Formula & Space group & System & Method & Calculated energy gap [eV] & experiment \\
\hline
MnNb$_{5}$ & P4/mmm, no. 123 & +2% [100] uniaxial strain, lateral dimensions fixed & LDA & 0.00 & - \\
Ga2AlN3 & C222 & - & GAM & 2.39 & Ga2AlN3 (alloy, P63mc): band gap = 4.09 eV (film, photoluminescence peak) \\
CCr$_{3}$N$_{5}$Ti$_{3}$ & P3m1, no. 156 & - & AM05 & 0.00 & - \\
N$_{2}$SSr$_{2}$ & C2/c, no. 15 & - & vdW-DF2 & 0.00 & - \\
CsI$_{3}$Pb & Cmcm, no. 63 & cell parameters taken from TlPbI$_{3}$ & r2SCAN & 2.64 & - \\
Ni$_{2}$SSe$_{2}$ & R$\bar{3}$m, no. 166 & under 3 GPa & PBEsol & 0.00 & - \\
Al$_{4}$SSe$_{4}$Te & Pmm2, no. 25 & - & GW (G0W0 from r2SCAN) & 3.86 & - \\
Co$_{5}$MoRuW & C2, no. 5 & -2.4% [010] uniaxial strain, lateral dimensions fixed & PBEsol & 0.00 & - \\